Calculated properties

In2AlAs3 [Pm], -2.4% uniaxial strain along [100]
functional: GGA-PBE
remark: doubtful: the gap is so narrow that the bands may be inverted
directionally averaged hole effective mass (harmonic mean): 0.079 m_e

chalcopyrite copper gallium selenide
functional: GGA-PBEsol
mean atomic volume: 21.7 A^3/atom
measured: volume = 21.76 Å³/atom (293 K, diffraction)

B$_{13}$Si$_2$ [R-3m, #166]
functional: GGA-PBE
enthalpy of formation: 0.26 eV per atom

La$_2$NiSiO$_6$ [P4/mmm, #123]
functional: HSEsol
remark: not the ground state
maximum atom-resolved spin moment: 1.653 Bohr magnetons

rock-salt lithium hydride
functional: GGA-PBE
average high-frequency dielectric constant: 4.427
n$_{avg}$ (long-wavelength limit, mean over directions): 2.104
extraordinary minus ordinary refractive index: 0.000
measured: electronic permittivity = 3.6 (table mostly at 300 K), refractive index = 1.9847 (at 589.2 nm, 298 K, prism refraction)

Li2TiMoO6 [No. 123]
functional: AM05
mean atomic volume: 11.2 A^3/atom

CoNi3Sn4 [P2/m]
functional: LDA
near-Fermi-level density of states (DOS, window half-width ≈ 0.2 eV): 0.557 states/eV per atom

cubic lanthanum chromium oxide
functional: GGA-PBEsol
remark: not the ground state
density ρ: 6.955 g/cm^3
average nearest-neighbor distance ⟨d$_{NN}$⟩: 2.084 Å
lattice parameter a: 3.849 Å
mean Cr-site bond distance (CN = 6): 1.925 Å
measured: a = 3.9 Å (diffraction); LaCrO3 (perovskite, Pnma): density = 6.773 g/cm³ (from unit-cell volume)

TaVO$_4$ [Cmmm, #65]
functional: PW91
magnetic moment: 0.33 μB/atom

platinum(IV) sulfide [P-3m1, #164]
functional: LDA
mean atomic volume: 16.5 A^3/atom
measured: volume = 18.26 Å³/atom (diffraction)

Sn$_2$ZnO$_3$ [Cmm2, #35], external pressure of 3 GPa
functional: SevenNet-l3i5+D3(BJ) (machine-learned potential)
mean atomic volume: 15.4 A^3/atom

iron orthotantalate [P2/c, #13]
functional: r²SCAN
min. NN distance for Fe: 1.975 Å

LuS$_2$ [P4/nmm, #129]
functional: GGA-PBEsol
enthalpy of formation: -1.68 eV per atom

CaGaAl2As [P3m1], -3% uniaxial strain along [0001], other dimensions held
functional: revTPSS
near-Fermi-level density of states (DOS, window half-width ≈ 0.2 eV): 0.225 states/eV per atom

magnesium metaniobate [P2$_1$2$_1$2, #18]
functional: GGA-PBEsol
density ρ: 5.019 g/cm^3
average nearest-neighbor distance ⟨d$_{NN}$⟩: 1.916 Å
lattice parameter a: 5.058 Å
b-axis length: 14.08 Å
unit-cell parameter c: 5.687 Å
measured: MgNb2O6 (columbite, Pbcn): density = 5.04 g/cm³

ordered Zr$_{0.75}$Ti$_{0.25}$Zn$_2$ [R3m, #160], +2.25% [0001] uniaxial strain
functional: GGA-PBEsol
near-Fermi-level density of states (DOS, window half-width ≈ 0.4 eV): 0.994 states/eV per atom
strain energy: 3.071 meV/atom
applied uniaxial stress (σ > 0 for tension): 3.310 GPa